Task: estimate the r2SCAN+D3(BJ) result for ordered SnS0.5Se1.5 (P-3m1) (biaxially strained by -0.5% in the (0001) plane).
Answer: average volume per atom 25 Å³/atom

Task: estimate the PET-MAD-S 1.6 (machine-learned potential) result for ordered Ge0.75Sn0.25 (P-3m1).
Answer: average volume per atom 26 Å³/atom

Task: estimate the MACE-MPA-0 (machine-learned potential) result for ZrSi4GeN8 (I-4).
Answer: average volume per atom 11 Å³/atom

Q: What does DFT (PBEsol) give for beta-cristobalite silicon(IV) oxide (Fd-3m) (P = 1.5 GPa)?
A: The average volume per atom is 17 Å³/atom.
Experimentally, SiO2 (Fd-3m) at ambient pressure has a volume of 15.04 Å³/atom (diffraction).

Q: What does DFT (PBE) give for Ta3PbS6 (P63/mcm)?
A: The average volume per atom is 22 Å³/atom.

Q: What does DFT (PBE) give for Pb2SbTaS6 (C2/m)?
A: The average volume per atom is 25 Å³/atom.

Q: What does BLYP give for ordered Mg0.25Hg0.5Zn0.25O (Pmmm) (P = 8 GPa)?
A: The average volume per atom is 13 Å³/atom.

Task: estimate the DFT (PBEsol) result for MgCo6P4 (P-6m2) (+1% uniaxial strain along [0001]).
Answer: average volume per atom 11 Å³/atom
In experiments on unstrained MgCo6P4 (P-6m2), the volume is 11.62 Å³/atom (diffraction).

Q: What does DFT (PBE) give for Cd2AsCl (R3m) (biaxially strained by +2.4% in the (0001) plane)?
A: The average volume per atom is 32 Å³/atom.

Task: estimate the DFT (PBEsol) result for ordered Ta0.25Nb0.75S2 (C2/m) (P = 5 GPa).
Answer: average volume per atom 18 Å³/atom

Task: estimate the DFT (PBEsol) result for InGaSb2 (P3m1) (-4.5% uniaxial strain along [0001]).
Answer: average volume per atom 31 Å³/atom

Task: estimate the MACE-MPA-0 (machine-learned potential) result for ordered Al0.5InGa0.5O3 (R3) (biaxially strained by -3% in the (0001) plane).
Answer: average volume per atom 11 Å³/atom

Task: estimate the DFT (PBEsol) result for Ta6O13 (C2/m).
Answer: average volume per atom 13 Å³/atom

Task: estimate the MACE-MPA-0 (machine-learned potential) result for NiAg2Hg (C2/m) (biaxially strained by -0.8% in the (100) plane).
Answer: average volume per atom 17 Å³/atom

Q: What does Stillinger-Weber (force field) give for zinc blende cadmium(II) telluride (F-43m) (biaxially strained by -0.75% in the (001) plane)?
A: The average volume per atom is 34 Å³/atom.
Experimentally, unstrained CdTe (F-43m) has a volume of 34.01 Å³/atom (diffraction).

Q: What does EAM (force field) give for fcc titanium?
A: The average volume per atom is 18 Å³/atom.
Experimentally, Ti (P63/mmc) has a volume of 17.66 Å³/atom (diffraction).